First-principles data

Compound	Space group	Case	experiment	Method	Remark	Result
Sr-Pd-Zn compound Sr₂PdZn	#160	-	-	PBEsol	-	intrinsic resistivity at 300 K 15 micro-ohm cm
BaAg3Ge	I4mm	-	-	PET-OMAD-S (machine-learned potential)	-	atomic volume 23 A^3/atom
TiTaGe (titanium tantalum germanide)	#139	-	-	PBEsol	-	elastic modulus C33 327.0 GPa; elastic modulus C44 56.31 GPa; Poisson's ratio (Voigt–Reuss–Hill average) 0.385
Gd₂AsO₂	#139	-	-	SCAN+rVV10	-	heat of formation -2.9 eV/atom
NbO₂ (niobium oxide)	#205	-	NbO2 (I41/a): volume 11.71 Å³/atom (diffraction)	OFR2	-	atomic volume 11 A^3/atom
NiSnF6	R-3	at 5 GPa	-	PBEsol+U	-	softest optical mode frequency at q = 0 (negative if unstable) 132.4 cm⁻¹
KMgAuSe₂ (potassium magnesium gold selenide)	#13	-	-	TASK	-	theoretical band gap E_g 3.5 eV
BaZrO3	I4/mcm	+1.5% shear strain between [110] and [001]	unstrained BaZrO3 (perovskite, Pm-3m): static permittivity 40 (ceramic)	r2SCAN+D3(BJ)-ATM	-	static k value 49
Y₃Ga₅O₄ (yttrium gallium oxide)	#5	-	-	r²SCAN	-	ρ_calc 5.288 g/cm³; nearest-neighbor distance averaged over all atoms 2.173 Å; lattice parameter a 6.473 Å; cell parameter along the b axis 11.30 Å; c-axis length 6.644 Å; conventional unit cell angle β 118.6 deg
Zr-W-Rh compound Zr₂WRh	#123	-	-	r²SCAN	-	atomic volume 18 A^3/atom
Fe-Ga-Zn compound Fe₃GaZn₂	#191	-	-	HSE12	not the ground state	net spin moment 0.0 μB per atom
BaCdAl2Si	Imm2	-	-	LDA	-	theoretical band gap E_g 0.0 eV